First-principles data

DFT (r2SCAN) run on BeBa2N2 (space group I4/mmm), uniaxial strain ∥ [100]: +1.5%, transverse dimensions constant (remark: doubtful) finished: static k value = 39
DFT (PBEsol) run on rock-salt YSe (space group Fm-3m) finished: V/N = 23 Å³/atom; vs experimental value: volume = 23.19 Å³/atom (diffraction)